Computed values

Within r2SCAN+SOC, blue gold (AuIn2) (under biaxial strain of +1% in the (110) plane, other dimensions fixed) is found to have a calculated E_gap of 0.00 eV. Experiment gives unstrained AuIn2 (Fm-3m) a band gap of 0 eV (a metal, no gap).
Within DFT (LDA), Bi4SOSe2Cl4 in #8 (+4.5% [001] uniaxial strain, lateral dimensions fixed) is found to have a calculated E_gap of 1.47 eV.
Within DFT-PBEsol, CdZn6S7 in #160 is found to have a V/N of 19.9 A^3/atom.
ScAgS2 in #164 was studied in DFT (LDA), where its ΔHf equals -1.35 eV per atom.
Within PET-OMAD-S (machine-learned potential), delta′-NbN in P63/mmc (remark: without LO-TO splitting) is found to have a highest Γ-point phonon frequency of 658 1/cm.
BaSb in #187 was studied in Hartree-Fock, where its calculated E_gap equals 5.38 eV.
Within DFT-HSE06, Zr2NbIr2 in #71 is found to have a V/N of 19.0 A^3/atom.
Within DFT-HSE06, Ta2O5 in #65 (under 3 GPa) (remark: without LO-TO splitting) is found to have a highest Γ-point phonon frequency of 885 1/cm.
Within PBEsol+SOC, HfZrSiP in #160 is found to have a near-Fermi-level density of states (DOS, window half-width ≈ 0.2 eV) of 0.688 states/eV per atom and a Fermi velocity averaged over the Fermi surface of 2.861 10⁵ m/s.
Within DFT-PBEsol, Pb2MgSe3 in #164 is found to have a second-order elastic constant C33 of 88.34 GPa, a second-order elastic constant C44 of 40.69 GPa, a VRH Poisson's ratio of 0.285, a polycrystalline longitudinal elastic wave velocity vl of 3.626 km/s, a S-wave velocity of the polycrystalline material of 1.989 km/s and an elastic Debye temperature θD of 223.6 K.
Within MS-PBEl, CaLa2Zn in #123 is found to have a ΔHf of -0.13 eV per atom.
ilmenite-type CaSnO3 (under biaxial strain of +2% in the (0001) plane, other dimensions fixed) was studied in DFT-HSE06, where its calculated E_gap equals 4.43 eV. Experiment gives unstrained CaSnO3 (R-3) a band gap of 4.4 eV (powder, optical absorption).